Computed values

ZnAl2O4 spinel (Fd-3m) by revPBE (remark: without LO-TO splitting) → top zone-centre optical mode 725 cm⁻¹; vs measured: highest zone-centre phonon 758 cm⁻¹ (single crystal, Raman)
rock salt NaBr (Fm-3m, cubic) by GGA-PBEsol (remark: without LO-TO splitting) → top zone-centre optical mode 136 cm⁻¹; vs measured: NaBr (Fm-3m): highest zone-centre phonon 135 cm⁻¹ (film, far-infrared transmission)
trigonal RbFeMo2O8 (P-3m1, trigonal) by GGA-PBEsol (remark: without LO-TO splitting) → top zone-centre optical mode 946 cm⁻¹
InSb by PET-OMAD, harmonic, on a structure that the potential relaxed and DFT didn't (remark: without LO-TO splitting) → top zone-centre optical mode 175 cm⁻¹; vs measured: highest zone-centre phonon 179.6 cm⁻¹ (zincblende, 300 K, polarized micro-Raman)
NiWO4 (P2/c) by BLYP (remark: without LO-TO splitting) → top zone-centre optical mode 801 cm⁻¹; vs measured: highest zone-centre phonon 892 cm⁻¹ (monoclinic wolframite, single crystal, 300 K, polarized Raman scattering)
rock-salt NaF (Fm-3m) by AM05 (remark: without LO-TO splitting) → top zone-centre optical mode 225 cm⁻¹; vs measured: highest zone-centre phonon 250.5 cm⁻¹
gamma-CuI by r2SCAN+rVV10 (remark: without LO-TO splitting) → top zone-centre optical mode 138 cm⁻¹; vs measured: highest zone-centre phonon 133.3 cm⁻¹ (zinc blende (gamma), single crystal, 10 K, first-order Raman scattering)
trigonal Cs2HfF6 (P-3m1, trigonal) by vdW-DF-cx (remark: without LO-TO splitting) → top zone-centre optical mode 577 cm⁻¹
GaSb by AM05 (remark: without LO-TO splitting) → top zone-centre optical mode 218 cm⁻¹; vs measured: highest zone-centre phonon 225.6 cm⁻¹ (zinc blende, Raman scattering)
1T-ZrSe2 by PET-OMat, harmonic, on a structure that the potential relaxed and DFT didn't (remark: without LO-TO splitting) → top zone-centre optical mode 241 cm⁻¹
brucite (Mg(OH)2) by GGA-PBEsol (remark: without LO-TO splitting) → top zone-centre optical mode 3675 cm⁻¹; vs measured: highest zone-centre phonon 3696 cm⁻¹ (brucite, powder, FTIR)
CdSiP2 (I-42d) by r2SCAN+D3 (remark: without LO-TO splitting) → top zone-centre optical mode 488 cm⁻¹
hcp Zn (P63/mmc) by revTPSS (remark: without LO-TO splitting) → top zone-centre optical mode 186 cm⁻¹; vs measured: highest zone-centre phonon 4.57 THz (hcp, 80 K, Γ3+ mode)
InAs by SCAN (remark: without LO-TO splitting) → top zone-centre optical mode 210 cm⁻¹; vs measured: highest zone-centre phonon 221.8 cm⁻¹ (polycrystal, 295 K, micro-Raman)
LiF (Fm-3m) by GGA-PBEsol (remark: without LO-TO splitting) → top zone-centre optical mode 300 cm⁻¹; vs measured: highest zone-centre phonon 305.2 cm⁻¹
sulvanite Cu3VS4 (P-43m) by rVV10 (remark: without LO-TO splitting) → top zone-centre optical mode 421 cm⁻¹
wurtzite CdS (P63mc) by rev-vdW-DF2 (remark: without LO-TO splitting) → top zone-centre optical mode 288 cm⁻¹; vs measured: CdS (F-43m): highest zone-centre phonon 246 cm⁻¹ (film, 4.1 nm, 100 K, in situ resonant Raman)
cubic KI (Fm-3m, cubic) by rev-vdW-DF2 (remark: without LO-TO splitting) → top zone-centre optical mode 105 cm⁻¹; vs measured: KI (Fm-3m): highest zone-centre phonon 101 cm⁻¹ (film, far-infrared transmission)
rock salt RbF (Fm-3m, cubic) by r2SCAN+D3 (remark: without LO-TO splitting) → top zone-centre optical mode 165 cm⁻¹; vs measured: highest zone-centre phonon 156 cm⁻¹ (far-infrared reflection)
trigonal Rb2ZrF6 (P-3m1, trigonal) by PBE0 (remark: without LO-TO splitting) → top zone-centre optical mode 579 cm⁻¹
zinc-blende HgSe (F-43m) by SCAN (remark: without LO-TO splitting) → top zone-centre optical mode 109 cm⁻¹; vs measured: highest zone-centre phonon 133 cm⁻¹ (90 K, Raman scattering)
tetragonal HgCl (I4/mmm, tetragonal) by revPBE (remark: it relaxed far from the starting structure; without LO-TO splitting) → top zone-centre optical mode 297 cm⁻¹; vs measured: highest zone-centre phonon 270 cm⁻¹ (A1g symmetric Hg-Cl stretch, Raman)
Cu2CoSnS4 (I-42m) by PET-OMat, harmonic, on a structure that the potential relaxed and DFT didn't (remark: without LO-TO splitting) → top zone-centre optical mode 318 cm⁻¹
wittichenite (BiCu3S3) by r2SCAN, harmonic (remark: without LO-TO splitting) → top zone-centre optical mode 346 cm⁻¹; vs measured: BiCu3S3 (P212121): highest zone-centre phonon 331 cm⁻¹ (film, Raman)